{"compound": "BaSrZr₂O₆", "space_group": "I4̄2m, no. 121", "method": "PBEsol", "a-axis lattice constant [Å]": 5.812, "length of lattice vector c [Å]": 8.364, "mass density [g/cm3]": 5.918, "mean NN distance [Å]": 2.209}
{"compound": "Cu2CdSiS2Se2", "space_group": "C2", "method": "HSE06", "a-axis lattice constant [Å]": 11.99, "b-axis lattice constant [Å]": 5.605, "length of lattice vector c [Å]": 5.614, "mass density [g/cm3]": 4.838, "mean NN distance [Å]": 2.278, "lattice angle β of the conventional cell [°]": 117.0}
{"compound": "C10H20MgO12", "space_group": "P-1", "system": "at 1.5 GPa", "experimental value": "C10H20MgO12 (P-1): a = 5.568, b = 6.366, c = 11.62 Å (296 K, X-ray diffraction, on the paper's own axes)", "method": "r²SCAN+D3(BJ)", "a-axis lattice constant [Å]": 5.232, "b-axis lattice constant [Å]": 6.358, "length of lattice vector c [Å]": 11.03, "mass density [g/cm3]": 1.754, "mean NN distance [Å]": 1.113, "shortest H nearest-neighbour distance [Å]": 0.969}
{"compound": "AlCu7", "space_group": "P2/m", "method": "r2SCAN", "a-axis lattice constant [Å]": 4.364, "b-axis lattice constant [Å]": 2.611, "length of lattice vector c [Å]": 8.480, "mass density [g/cm3]": 8.277, "mean NN distance [Å]": 2.531, "lattice angle β of the conventional cell [°]": 101.5}